Q: What does hybrid DFT (HSE06) give for AlGaBa(112̄0) (space group #187) (t_film = 17.7 Å)?
A: The density of states within about 0.2 eV of the Fermi level is 0.504 states/eV per atom.

Task: estimate the rVV10 result for a two-dimensional structure of BSe (space group #160) (layer count 4) (remark: doubtful).
Answer: ionization potential 5.28 eV

Q: What does DFT-PBEsol give for NbHfVC₃(112̄0) (space group #156) (t_film = 6.2 Å)?
A: The surface energy is 3.42 J/m2.

Q: What does PET-OMAD-S (machine-learned potential) give for AuAg₃Se₂ (space group #155)?
A: The bulk modulus is 66 GPa.

Q: What does hybrid DFT (HSE06) give for Pb substituting for Bi (8-fold site) in CaRhBi2 (space group P4/nmm) (1 in 16)?
A: The density of states within about 0.4 eV of the Fermi level is 0.472 states/eV per atom.

Task: estimate the DFT (r2SCAN) result for Ga₃Ir₂Sc₃ (space group #157).
Answer: lattice constant a 6.969 Å and lattice constant c 3.402 Å

Task: estimate the PET-OMAD-S+D3(BJ) (machine-learned potential) result for ZnCu₂SiS₃Te (space group #8) (remark: without LO-TO splitting).
Answer: highest zone-center phonon 495 cm-1

Q: What does PET-OMat-S (machine-learned potential) give for Ti_{W} in epsilon-W₂C (1 of 18 replaced)?
A: The substitution energy is -1.70 eV.

Task: estimate the r2SCAN+SOC result for As_{Pd} in PdTa (space group #129) (1 of 16 replaced) (remark: doubtful: it includes the strain energy of another functional's geometry).
Answer: substitution energy 0.61 eV

Task: estimate the hybrid DFT (HSE06) result for I substituting for Se in MgHgZn2Se4 (space group I-42m) (1 in 16) (remark: doubtful: it includes the strain energy of another functional's geometry).
Answer: substitution energy 1.64 eV

Q: What does r2SCAN+rVV10 give for Al₆Ga₂Co(101̄0) (space group #189) (t_film = 17.8 Å)?
A: The theoretical band gap is 0.00 eV.

Q: What does hybrid DFT (HSE06) give for Al₂InSb₃(1 0 0) (space group #5) (t_film = 20.0 Å)?
A: The theoretical smallest direct gap is 1.283 eV.

Task: estimate the hybrid DFT (HSE06) result for a neutral Sn interstitial in La5Ir2Sn (space group Fmmm) (32-atom cell).
Answer: density of states within about 0.4 eV of the Fermi level 0.662 states/eV per atom

Q: What does DFT (r2SCAN) give for P_{Si} in TaZr₂SiC₄ (space group #156) (1 of 4 replaced)?
A: The lattice constant a is 3.394 Å, the lattice constant c is 11.46 Å, the mean distance from the doped site to its 4 nearest neighbours is 1.950 Å and the change in volume per atom is -0.113 %.

Task: estimate the SevenNet-0 (machine-learned potential) result for NbW3Co2Ni2Ge4 (space group Pm).
Answer: elastic Debye temperature 236.4 K

Task: estimate the DFT (r2SCAN) result for a (001) film of TiGe (about 9 Å thick, with Zr for the outermost Ti).
Answer: density of states within about 0.2 eV of the Fermi level 0.329 states/eV per atom

Task: estimate the BEEF-vdW result for Ba₄TeI₄(0 1 0) (space group #12) (t_film = 9.7 Å).
Answer: work function 2.63 eV

Task: estimate the r2SCAN+D3(BJ) result for 1T-TiS₂.
Answer: lattice constant a 3.403 Å, lattice constant c 5.684 Å, density 3.261 g/cm³, mean distance to the nearest neighbour 2.416 Å and mean spacing of the layers 5.684 Å
In experiments on TiS2 (P-3m1), a = 3.407, c = 5.695 Å (1T, CdI2-type) and the density is 3.22 g/cm³ (hexagonal).

Task: estimate the PBEsol+DMFT result for ordered Ta₁.₅Nb₀.₅IrAl₃ (space group #156).
Answer: largest lasting moment of a d shell in the paramagnet 0.120 μB, largest instantaneous moment of a d shell 1.740 μB and mass enhancement of the quasiparticles 1.020

Task: estimate the DFT (LDA) result for FeNbP(0 1 0) (space group #62) (t_film = 7.1 Å) (remark: doubtful: it includes the strain energy of another functional's geometry).
Answer: surface energy 3.44 J/m2

Q: What does hybrid DFT (HSE06) give for SnZr₄C₂Se(112̄0) (space group #187) (t_film = 8.5 Å)?
A: The work function is 3.41 eV.

Task: estimate the DFT-PBEsol result for MnRuBi3P (space group Pm) (remark: not the ground state).
Answer: formation energy 0.09 eV/atom

Q: What does DFT (r2SCAN) give for AuV₈ (space group #139)?
A: The volume is 13.7 Å³/atom.

Task: estimate the hybrid DFT (HSE06) result for Bi_{Sb} (6-fold site) in kagome V₃KSb₅ (1 of 15 replaced).
Answer: density of states within about 0.4 eV of the Fermi level 0.460 states/eV per atom